First-principles data

Q: What does hybrid DFT (HSE06) give for alpha-nickel molybdate (+0.8% equibiaxial strain in (001))?
A: The hole effective mass (harmonic mean over directions) is 1.441 m₀, the largest local spin magnetic moment μ_spin is 1.748 Bohr magnetons, the strain energy is 0.936 meV/atom and the ⟨σ_∥⟩ (tension positive) is 1.519 GPa.
Measurements on unstrained NiMoO4 (C2/m) find an ordered moment of 1.62 μB (for Ni, 1.5 K, neutron powder diffraction).

Task: estimate the DFT (r2SCAN) result for Fe5Co6In (Immm) (-0.8% equibiaxial strain in (001)).
Answer: density of states within about 0.4 eV of the Fermi energy 0.271 states/eV per atom, spin polarization around the Fermi energy 6.13 %, largest local spin magnetic moment μ_spin 3.105 Bohr magnetons, strain energy 2.025 meV/atom and ⟨σ_∥⟩ (tension positive) -3.376 GPa

Q: What does DD-r2SCANH give for Ac2HfN2S2 (I4/mmm) (-1.5% [001] uniaxial strain)?
A: The theoretical minimum vertical band gap is 2.177 eV.

Q: What does HSE12s give for Au3Cu (Imm2)?
A: The theoretical energy band gap is 0.00 eV.
When Au3Cu (ordered L1_2, Pm-3m) is measured, the band gap is 0 eV (metallic, no gap).

Task: estimate the MS2 result for yttrium phosphide (Pm-3m).
Answer: theoretical energy band gap 0.00 eV
When YP (Fm-3m) is measured, the band gap is 1.0 eV.

Task: estimate the DFT-PBEsol result for TiFe2Zn (P4/mmm) (constrained to the TiFe2Cd lattice) (remark: doubtful).
Answer: density of states within about 0.2 eV of the Fermi energy 1.269 states/eV per atom, average v_F 1.572 10⁵ m/s, spin polarization around the Fermi energy -60.27 %, G_VRH 31.48 GPa, VRH-averaged elastic modulus E 79.78 GPa and elastic tensor component C11 103.2 GPa

Task: estimate the PET-OMat-S (machine-learned potential) result for LiAg2SbSe4 (P-42m).
Answer: mean atomic volume 35.3 Å3/atom

Q: What does DFT (LDA) give for TaPt2SSe5 (P3m1)?
A: The mean atomic volume is 19.8 Å3/atom.